We ran PET-OMAD-S (machine-learned potential) on Pd10Au2In3Bi (space group Pmmm) and found that its bulk modulus is 154 GPa.
We ran PET-OMat-S+D3(BJ) (machine-learned potential) on the AgAlS2(11-20) surface (space group R-3m) (film 12.3 angstroms in thickness) and found that its surface energy is 0.71 J/m².
When Bi substituting for Si (site 3 of 3) in Ca2PtPd3Si4 (space group C222) (1 in 12) is calculated with HSE06, the density of states within about 0.4 eV of the Fermi level is 0.328 states/eV per atom.
When a Sr_Ca center (14-fold site) in Ca5As3 (space group P6_3/mcm) (substitution level 1/20) is calculated with PBEsol, the substitution energy is 0.20 eV.
We ran PBEsol on Y2Co2Zn (space group Immm) and found that its volume is 17.5 Å³ per atom.
We ran HSE06 on a nanosheet of Sb2CrS6 (space group C2/m) (number of layers: 2) and found that its net magnetic moment is 0.26 μB per atom.
When the Y6Au5Sn(010) surface (space group Cmmm) (film 22.8 angstroms in thickness) is calculated with LDA, the work function is 3.63 eV.
When the KNaPdS2(010) surface (space group Cmc2_1) (film 16.5 angstroms in thickness) is calculated with HSE06, the mean distance to the nearest neighbour is 2.586 Å, the distance between the film's outermost nuclei is 15.54 Å and the shortest distance between two atoms is 2.348 Å.
When a neutral V_Y center in Y4FeGa12 (space group Im-3m) (cell size N_atoms = 34) is calculated with r2SCAN, the spin polarisation near the Fermi level is -12.96 % and the largest spin moment on one atom is 2.396 μB.
We ran r2SCAN on the (001) surface of Au2Cu (space group I4/mmm) (16.5 Å film) and found that its theoretical band gap is 0.00 eV.
When the Pd5NiGeSi2(010) surface (space group Amm2) (film 16.9 angstroms in thickness) is calculated with r2SCAN, the density of states within about 0.2 eV of the Fermi level is 0.220 states/eV per atom.
We ran PBEsol on the (110) surface of MoFe4 (space group I4/m) (9.0 Å film) and found that its work function is 4.18 eV.
We ran r2SCAN on an Al_Pt center in PtTe (space group R-3m) (substitution level 1/14) (remark: doubtful: it includes the strain energy of another functional's geometry) and found that its substitution energy is 0.42 eV.
We ran HSE06 on the PbS(11-20) surface (space group P6_3/mmc) (film 4.1 angstroms in thickness) and found that its theoretical smallest direct gap is 2.426 eV. When bulk PbS (rocksalt, Fm-3m) is measured, the smallest direct gap is 0.41 eV (300 K).
We ran r2SCAN+rVV10 on a Br_Se center in ordered ZnS0.75Se0.25 (space group P6_3mc) (substitution level 1/6) and found that its substitution energy is 1.91 eV.
We ran HSE06 on the KHS(11-20) surface (space group R3m) (film 7.4 angstroms in thickness) and found that its electron affinity is 1.47 eV.
We ran r2SCAN on an As_O center (site 1 of 5) in triclinic CaGe2O5 (substitution level 1/20) and found that its lattice constant a is 5.724 Å, its lattice constant b is 5.556 Å, its lattice constant c is 7.066 Å, its mean distance from the doped site to its 2 nearest neighbours is 2.365 Å and its change in volume per atom is 6.696 %.
We ran PET-OMat-S (machine-learned potential) on FePdMnNi (space group C2/m) and found that its volume is 12.4 Å³ per atom.
When the BiAs3Se6(010) surface (space group P2_1/m) (film 3.8 angstroms in thickness) is calculated with PET-OMAD-S (machine-learned potential), the surface energy is 0.21 J/m².
We ran r2SCAN on the (001) surface of Co5Ni2 (space group C2/m) (10.8 Å film) and found that its work function is 4.23 eV.
When a Bi_Mg center (site 1 of 3) in Mg3CdZn2S6 (space group Cm) (substitution level 1/9) is calculated with HSE06 (remark: doubtful: it includes the strain energy of another functional's geometry), the substitution energy is 4.33 eV.
We ran r2SCAN on a vanadium substitutional on manganese in Mn2B (space group I4/mcm) (substitution level 1/16) and found that its density of states within about 0.4 eV of the Fermi level is 0.906 states/eV per atom.
We ran r2SCAN on a vanadium substitutional on copper (site 2 of 2) in famatinite-type Cu3AsSe4 (with 6.67% vanadium) and found that its lattice constant a is 5.573 Å, its lattice constant c is 11.23 Å, its mean distance from the doped site to its 4 nearest neighbours is 2.299 Å and its change in volume per atom is 1.835 %.
We ran HSE06 on Pd2AuCuSn4 (space group P-3m1) and found that its theoretical band gap is 0.00 eV.
We ran optPBE-vdW on a nanosheet of TaSn3S8 (space group C2/m) (number of layers: 2) and found that its work function is 5.80 eV.
We ran r2SCAN on CoAu2Sn4 (space group P-1) and found that its lattice constant a is 4.103 Å, its lattice constant b is 6.691 Å, its lattice constant c is 6.742 Å, its density is 10.19 g/cm³, its mean distance to the nearest neighbour is 2.636 Å and its mean distance from Co to its 8 nearest neighbours is 2.639 Å.
When SrAuZn2Sn (space group I4mm) is calculated with r2SCAN+D3(BJ)+SOC, the density of states within about 0.4 eV of the Fermi level is 0.336 states/eV per atom.
We ran PBEsol on a P_N center in K3N (space group P6_3/mcm) (substitution level 1/6) and found that its density of states within about 0.4 eV of the Fermi level is 0.791 states/eV per atom.
When a neutral C_Si center (site 4 of 5) in Ge2Si5C (space group P3m1) (32 atoms per supercell, pure elements as reference) is calculated with WC (remark: doubtful: it includes the strain energy of another functional's geometry), the formation energy is 0.97 eV.
We ran MACE-MPA-0 (machine-learned potential) on CaNiCN (space group P4/nmm) and found that its shear modulus (Hill average) is 66.01 GPa, its Young's modulus (Hill average) is 169.0 GPa, its elastic constant C11 is 179.3 GPa, its elastic constant C12 is 120.6 GPa, its elastic constant C13 is 84.86 GPa and its elastic constant C33 is 212.6 GPa.
We ran GW (G₀W₀@r2SCAN) on the (100) surface of Pb2SeTe (space group Pmn21) (6.8 Å film) and found that its theoretical smallest direct gap is 1.764 eV. Measurements on bulk PbSe0.5Te0.5 (alloy, Fm-3m) find a band gap of 0.3 eV (300 K, optical gap).
When a (010) slab of Ir2Pt (thickness ~12 Å, Rh replacing the outermost Ir atoms) is calculated with PBEsol, the density of states within about 0.2 eV of the Fermi level is 1.183 states/eV per atom.